DFT results

GaAl5PAs5 in P3m1, -2.4% biaxial strain in the (0001) plane by SCAN => volume 21.6 Å³/atom
V3Cr5 in P4/mmm by HISS+SOC => volume 11.7 Å³/atom
Hf2MoAg in P4/mmm by TM => volume 18.6 Å³/atom
B2 RuAl by DFT (LDA) => volume 12.9 Å³/atom; vs measured: volume = 13.39 Å³/atom (diffraction)
Zn2SiO4 in I-42d by rigid-ion Morse (force field) => volume 11.3 Å³/atom; vs measured: Zn2SiO4 (R-3): volume = 12.52 Å³/atom (diffraction)
ferroelectric NaNO2 by r2SCAN+D3(BJ) => volume 12.7 Å³/atom; vs measured: volume = 13.92 Å³/atom (diffraction)
MgZn4SSe4 in I-4m2, +2% uniaxial strain along [001] by hybrid DFT (HSE06) => volume 23.2 Å³/atom
AlGa3S6 in P1 by B3LYP => volume 23.5 Å³/atom